DFT results

vdW-DF2 predicts that B20 MnSi (space group P213) has an average volume per atom of 12 Å³/atom. In experiments on it, the volume is 11.82 Å³/atom (diffraction). RPBE predicts that CdI2-type Cl2V (remark: it relaxed far from the starting structure) has an average volume per atom of 28 Å³/atom. r2SCAN predicts that cotunnite (Cl2Pb) has an average volume per atom of 27 Å³/atom. Experiment gives Cl2Pb (Pnma) a volume of 25.91 Å³/atom (diffraction). PBE0 gives BiO(IO3) (space group Pca21) an average volume per atom of 15 Å³/atom. As measured, BiO(IO3) (Pca21) has a volume of 14.96 Å³/atom (296 K, diffraction). rev-vdW-DF2 predicts that Heusler MnRh2Sn (space group Fm-3m) has an average volume per atom of 15 Å³/atom. When it is measured, the volume is 15.27 Å³/atom (diffraction). revTPSS predicts that Br6TeTl2 (space group P4/mnc) has an average volume per atom of 34 Å³/atom. In experiments on it, the volume is 33.10 Å³/atom (diffraction). PET-OMATPES (a learned potential that was trained on r²SCAN), at its own relaxed structure and not DFT's gives orthorhombic BH4Li an average volume per atom of 8 Å³/atom. r2SCAN gives CdS4Tm2 thiospinel an average volume per atom of 25 Å³/atom. BEEF-vdW gives N2O6Sr (space group Pa-3) an average volume per atom of 14 Å³/atom. Measurements on N2O6Sr (Pa-3) find a volume of 13.23 Å³/atom (diffraction). PBE0 gives ClFeO (space group Pmmn) an average volume per atom of 18 Å³/atom. Measurements on it find a volume of 16.47 Å³/atom (diffraction). r2SCAN predicts that KB6 (space group Pm-3m) has an average volume per atom of 11 Å³/atom. B3LYP predicts that K3SbS4 (space group Cmc21) has an average volume per atom of 32 Å³/atom. Experiment gives K3SbS4 (Cmc21) a volume of 29.12 Å³/atom (diffraction). HSE06 gives Heusler MnRu2Si (space group Fm-3m) an average volume per atom of 13 Å³/atom. r²SCAN0 gives β-Ga2O3 (space group C2/m) an average volume per atom of 10 Å³/atom. As measured, it has a volume of 10.44 Å³/atom (273 K, diffraction). r²SCANh predicts that O4WZn (space group P2/c) has an average volume per atom of 11 Å³/atom. Experimentally, O4WZn (P2/c) has a volume of 11.07 Å³/atom (293 K, diffraction). optB86b-vdW gives URu2Si2 (space group I4/mmm) an average volume per atom of 16 Å³/atom. In the lab, it shows a volume of 17.16 Å³/atom (diffraction). PET-MAD (a learned potential that was trained on r²SCAN), at its own relaxed structure and not DFT's predicts that monoclinic LaO4P has an average volume per atom of 13 Å³/atom. In experiments on LaO4P (P21/c), the volume is 12.74 Å³/atom (diffraction). BLYP predicts that Ba3ClO10P3 (space group Pca2_1) has an average volume per atom of 18 Å³/atom. Experimentally, it has a volume of 16.64 Å³/atom (293 K, diffraction). HSE06 gives post-perovskite CaIrO3 an average volume per atom of 11 Å³/atom. Experimentally, it has a volume of 11.29 Å³/atom (2 K, diffraction). revTPSS predicts that B4Be4Na2O11 (space group P1) has an average volume per atom of 10 Å³/atom. vdW-DF-cx gives cubic O8W2Zr (space group P2_13) an average volume per atom of 18 Å³/atom. Experiment gives it a volume of 17.44 Å³/atom (diffraction). PBEsol gives AgTe (space group Pnma) an average volume per atom of 25 Å³/atom. As measured, AgTe (Pnma) has a volume of 25.74 Å³/atom (diffraction). r2SCAN gives BCMo2 (space group Cmcm) an average volume per atom of 10 Å³/atom. PBE gives rock-salt LaSb (space group Fm-3m) an average volume per atom of 35 Å³/atom. When it is measured, the volume is 34.35 Å³/atom (diffraction). LAK predicts that Ag2BaS4Sn (space group I222) has an average volume per atom of 27 Å³/atom. Experiment gives it a volume of 24.78 Å³/atom (diffraction). BEEF-vdW predicts that Au2Nb (space group P6/mmm) has an average volume per atom of 18 Å³/atom. In experiments on it, the volume is 16.89 Å³/atom (diffraction). PET-OMATPES (a learned potential that was trained on r²SCAN), at its own relaxed structure and not DFT's predicts that B2 AlIr has an average volume per atom of 13 Å³/atom. r²SCAN+rVV10 predicts that antifluorite Li2Te has an average volume per atom of 23 Å³/atom. In experiments on it, the volume is 22.93 Å³/atom (diffraction). PBE0 gives O7V4 (space group P-1) an average volume per atom of 10 Å³/atom. In the lab, O7V4 (P-1) shows a volume of 9.82 Å³/atom (diffraction). HSE06 predicts that Au2Hf (space group I4/mmm) has an average volume per atom of 18 Å³/atom. BEEF-vdW gives tetragonal F2Zn an average volume per atom of 12 Å³/atom. Measurements on F2Zn (P42/mnm) find a volume of 11.55 Å³/atom (diffraction). revPBE+D3 gives Ba3NiTa2O9 (space group P-3m1) an average volume per atom of 14 Å³/atom. When Ba3NiTa2O9 (P-3m1) is measured, the volume is 13.53 Å³/atom (diffraction).